First-principles data

formula  symmetry  system  measured  theory  remark  result
K2TaNbO6  No. 38  neutral O_i, supercell size: 30 atoms, reference: pure elements  -  DFT-PBEsol  -  defect formation enthalpy ΔH_f 1.55 eV
TaSiC2  P63mc  -  -  PET-MAD-S 1.6 (machine-learned potential)  -  bulk modulus K 207 GPa
AlN  Fm-3m  (001) surface, 22.2 Å film  -  PBE+D4  doubtful: it includes the strain energy of another functional's geometry  γ_surf 2.00 J/m²
(001)-oriented rock salt tantalum(IV) carbide surface  No. 225  4.4 Å thin film  work function = 4.3 eV ((001) face, experiment quoted from Aizawa)  MS2  -  electron work function 3.27 eV
PtHgPb4  I422  (100) surface, 7.6 Å film  -  revPBE  -  electron work function 3.65 eV
In2AlN3  P3m1  C substituting for N (site 1 of 6), 16.7% C  -  DFT-PBE  -  a 3.430 Å; c 17.04 Å; avg. dopant–NN distance (4 neighbors) 2.123 Å; ΔV_atom/V_atom 2.230 %
ZnSe (zinc monoselenide)  No. 119  Bi_Se, doped at 1 in 16, biaxially strained by -1% in the (001) plane  -  PET-MAD-S 1.6+D3(BJ) (machine-learned potential)  -  substitution energy 3.05 eV
clausthalite (lead monoselenide)  -  -  band gap = 0.27 eV (halite)  WC  -  calculated band gap 0.37 eV
(010)-oriented In5P2AsSb2 surface  No. 8  6.5 Å thin film  -  DFT-r2SCAN  -  calculated band gap 0.67 eV
(11-20)-oriented Al2NP surface  No. 156  12.2 Å thin film  -  PW91  -  valence band maximum below the vacuum level 4.81 eV
(100)-oriented Si2CN4 surface  No. 41  5.5 Å thin film  -  PET-OMat-S+D3(BJ) (machine-learned potential)  -  γ_surf 1.42 J/m²
PtGa  -  (001) film, around 8 Å in thickness  -  DFT-r2SCAN  -  density of states N(E) averaged over approximately E_F ± 0.2 eV 0.274 states/eV per atom